half-Heusler MnNiSb (F$\bar{4}$3m)
functional: AM05
atomic volume: 16.4 Å^3/atom
expt.: volume = 17.23 Å³/atom (diffraction)

rock-salt SrTe (Fm-3m)
functional: r2SCAN-L
atomic volume: 37.2 Å^3/atom

Be4Si2O7(OH)2 (Cmc21)
functional: revPBE
atomic volume: 9.5 Å^3/atom
expt.: volume = 8.94 Å³/atom (diffraction)

hessite (silver(I) telluride)
functional: DFT-LDA
atomic volume: 21.0 Å^3/atom
expt.: volume = 22.56 Å³/atom (297 K, diffraction)

potassium red bronze (KMo$_{3}$O$_{9}$)
functional: SCAN
atomic volume: 13.5 Å^3/atom
expt.: volume = 13.59 Å³/atom (diffraction)

cubic cesium (Cs) (Fm$\bar{3}$m)
functional: PBE0
atomic volume: 121.9 Å^3/atom
expt.: Cs (Im-3m): volume = 111.66 Å³/atom (78 K, diffraction)

tetragonal strontium dicarbide (I4/mmm)
functional: HSE
atomic volume: 19.1 Å^3/atom
expt.: volume = 19.09 Å³/atom (diffraction)

cubic silicon hexaboride (SiB$_{6}$) (Pm$\bar{3}$m)
functional: r²SCAN
atomic volume: 10.1 Å^3/atom
expt.: volume = 10.06 Å³/atom (diffraction)

hexagonal YGa$_{2}$ (P6/mmm)
functional: optB86b-vdW
atomic volume: 20.6 Å^3/atom
expt.: volume = 21.10 Å³/atom (diffraction)

tetragonal LaAuSb$_{2}$ (P4/nmm)
functional: vdW-DF2
atomic volume: 29.7 Å^3/atom
expt.: volume = 25.66 Å³/atom (diffraction)

B2 ZrRu (Pm-3m)
functional: revPBE+D3
atomic volume: 16.7 Å^3/atom
expt.: volume = 17.16 Å³/atom (diffraction)

trigonal barium nickel tantalate (Ba$_{3}$NiTa$_{2}$O$_{9}$) (P$\bar{3}$m1)
functional: BLYP
atomic volume: 14.4 Å^3/atom
expt.: volume = 13.53 Å³/atom (diffraction)